{"formula": "zinc blende GaN doped with 4.17% Nd on the cation sites", "case": "0 GPa, Ga46Nd2N48 quasirandom supercell, single configuration", "xc": "PBEsol", "remark": "not checked against measurements", "a-axis lattice parameter [Å]": 4.536}
{"formula": "Al0.75Sc0.25N (wurtzite), Ga content 8.33% of cation sites", "case": "(0001) film, -1% biaxial strain, one Al32Sc12Ga4N48 SQS", "xc": "LDA", "remark": "not checked against measurements", "a-axis lattice parameter [Å]": 3.172, "unit-cell edge c [Å]": 5.027}
{"formula": "Ir3LuB2", "sg": "#191", "xc": "r²SCAN", "remark": "the lattice has imaginary phonons at 295 K in one or more functionals", "a-axis length [Å]": 5.4147, "unit-cell edge length c [Å]": 3.1112}
{"formula": "Ca and Hf co-doped wurtzite AlN (8.33% and 8.33% of cation sites, respectively)", "case": "(0001) film, 0% biaxial strain, one Al40Ca4Hf4N48 SQS", "xc": "r²SCAN+rVV10", "remark": "not checked against measurements", "a-axis lattice parameter [Å]": 3.203, "unit-cell edge c [Å]": 5.044}
{"formula": "Zn and Hf co-doped wurtzite AlN (8.33% and 8.33% of cation sites, respectively)", "case": "0 GPa, Al40Zn4Hf4N48 quasirandom supercell, single configuration", "xc": "HSE06", "remark": "not checked against measurements", "a-axis lattice parameter [Å]": 3.166, "unit-cell edge c [Å]": 5.003}
{"formula": "polar orthorhombic (Pca21) ZrO2 with Gd on 6.25% of the cation sites and compensating vacancies on 1.56% of the O sites", "case": "(111) film, +2% biaxial strain, one Zr30Gd2O63 SQS", "xc": "PBEsol", "remark": "not checked against measurements", "a-axis lattice parameter [Å]": 5.301, "b-axis lattice parameter [Å]": 5.117, "unit-cell edge c [Å]": 5.148}
{"formula": "CrB-type scandium monosilicide", "xc": "RPBE", "a-axis length [Å]": 4.0292, "unit-cell parameter b [Å]": 9.9873, "unit-cell edge length c [Å]": 3.6944, "lab value": "a = 3.988, b = 9.882, c = 3.659 Å (powder, experimental cell quoted from ICSD 42946, on the paper's own axes)"}
{"formula": "TlPdY", "sg": "#189", "xc": "r²SCAN", "a-axis length [Å]": 7.821, "unit-cell edge length c [Å]": 3.762, "lab value": "a = 7.748, c = 3.751 Å (diffraction)"}
{"formula": "Ni2CaSi", "sg": "#194", "xc": "r²SCAN", "a-axis length [Å]": 3.962, "unit-cell edge length c [Å]": 9.834, "lab value": "a = 4.004, c = 9.886 Å (diffraction)"}
{"formula": "SnO2 crystallized in the anatase phase", "case": "space group I41/amd, zero stress, ideal anatase axes with a ≤ b", "xc": "LDA", "remark": "this method missed its lab check", "cell length a [Å]": 3.973, "unit cell parameter b [Å]": 3.973, "cell parameter along the c axis [Å]": 10.185, "formula-unit volume [Å3]": 40.20}
{"formula": "GaN (wurtzite), Gd content 8.33% of cation sites", "case": "(0001) film, 0% biaxial strain, one Ga44Gd4N48 SQS", "xc": "r²SCAN", "remark": "not checked against measurements", "a-axis lattice parameter [Å]": 3.242, "unit-cell edge c [Å]": 5.231}
{"formula": "cerium-doped Hf0.5Zr0.5O2 in the polar Pca2_1 phase, Ce on 6.25% of cation sites", "case": "(001) film, +1% biaxial strain, one Hf15Zr15Ce2O64 SQS", "xc": "PBEsol", "remark": "not checked against measurements", "a-axis lattice parameter [Å]": 5.313, "b-axis lattice parameter [Å]": 5.112, "unit-cell edge c [Å]": 5.051}
{"formula": "perovskite-structured SrZrO3", "case": "epitaxial (110) film, in-plane biaxial strain of +2%, orthorhombic Pnma, pseudocubic cell with a ≤ b", "xc": "r²SCAN+rVV10", "remark": "not checked against measurements", "cell length a [Å]": 4.105, "unit cell parameter b [Å]": 4.105, "cell parameter along the c axis [Å]": 4.182, "formula-unit volume [Å3]": 70.43, "average bond angle at the anions bridging octahedra [°]": 156.1, "maximum lattice angle deviation from 90° [°]": 2.2}
{"formula": "polar orthorhombic (Pca21) ZrO2 with Gd on 12.5% of the cation sites and compensating vacancies on 3.12% of the O sites", "case": "(111) film, +2% biaxial strain, one Zr28Gd4O62 SQS", "xc": "r²SCAN+rVV10", "remark": "not checked against measurements; the polar phase is strongly distorted; a more distorted form of the stress-free polar phase is lower", "a-axis lattice parameter [Å]": 5.328, "b-axis lattice parameter [Å]": 5.157, "unit-cell edge c [Å]": 5.196}
{"formula": "Sn5Ir6B2", "sg": "#189", "xc": "r²SCAN", "a-axis length [Å]": 6.647, "unit-cell edge length c [Å]": 5.611, "lab value": "a = 6.59, c = 5.592 Å"}
{"formula": "co-substituted layered hexagonal GaN (no buckling allowed) with Be at a cation fraction of 4.17% and O at an anion fraction of 4.17%", "case": "0 GPa, Ga46Be2N46O2 quasirandom supercell, single configuration", "xc": "r²SCAN+rVV10", "remark": "not checked against measurements", "a-axis lattice parameter [Å]": 3.278, "unit-cell edge c [Å]": 4.739}
{"formula": "wurtzite Al0.75Sc0.25N with Ca on 8.33% of the cation sites and Zr on 8.33% of the cation sites", "case": "stress-free, one quasi-random Al28Sc12Zr4Ca4N48 cell", "xc": "PBEsol", "remark": "not checked against measurements", "a-axis lattice parameter [Å]": 3.344, "unit-cell edge c [Å]": 4.991}
{"formula": "Ga3Ni5", "sg": "#65", "case": "a < b setting", "xc": "RPBE", "a-axis length [Å]": 6.8328, "unit-cell parameter b [Å]": 7.624, "unit-cell edge length c [Å]": 3.7855, "lab value": "a = 6.72, b = 7.53, c = 3.77 Å (diffraction, on the paper's own axes)"}
{"formula": "germanium-alloyed rutile TiO2 containing 1 Ge in place of Ti per 8 formula units", "case": "stress-free, space group C2/m, the ideal rutile cell's axes a ≤ b", "xc": "r²SCAN+rVV10", "remark": "not checked against measurements", "cell length a [Å]": 4.564, "unit cell parameter b [Å]": 4.564, "cell parameter along the c axis [Å]": 2.945, "formula-unit volume [Å3]": 30.67, "maximum lattice angle deviation from 90° [°]": 0.2}
{"formula": "Li2CuP", "sg": "P63/mmc", "xc": "r²SCAN", "a-axis length [Å]": 3.996, "unit-cell edge length c [Å]": 7.734, "lab value": "a = 4.048, c = 7.709 Å (150 K, diffraction)"}
{"formula": "orthorhombic Pca2_1 ZrO2 with Y and Sc on 6.25% and 6.25% of the cation sites and compensating V_O on 3.12% of the O sites", "case": "0 GPa, Zr28Y2Sc2O62 quasirandom supercell, single configuration", "xc": "r²SCAN", "remark": "not checked against measurements; a more distorted form of the stress-free polar phase is lower", "a-axis lattice parameter [Å]": 5.279, "b-axis lattice parameter [Å]": 5.086, "unit-cell edge c [Å]": 5.135}
{"formula": "silicon-doped wurtzite AlN (6.25% of the cation sites) with 2.08% compensating cation vacancies", "case": "(0001) film, -3% biaxial strain, one Al44Si3N48 SQS", "xc": "LDA", "remark": "not checked against measurements", "a-axis lattice parameter [Å]": 2.988, "unit-cell edge c [Å]": 5.021}
{"formula": "AlN (wurtzite), Sc content 25% of cation sites", "case": "(0001) film, -3% biaxial strain, one Al36Sc12N48 SQS", "xc": "r²SCAN", "remark": "not checked against measurements", "a-axis lattice parameter [Å]": 3.127, "unit-cell edge c [Å]": 5.149}
{"formula": "perovskite SrTiO3 with 1 Al for Ti and 1 F for O in 4 formula units", "case": "lowest arrangement found, stress-free, space group P4, pseudocubic axes a ≤ b ≤ c", "xc": "LDA", "remark": "not checked against measurements", "cell length a [Å]": 3.810, "unit cell parameter b [Å]": 3.810, "cell parameter along the c axis [Å]": 3.876, "formula-unit volume [Å3]": 56.28, "average bond angle at the anions bridging octahedra [°]": 173.5}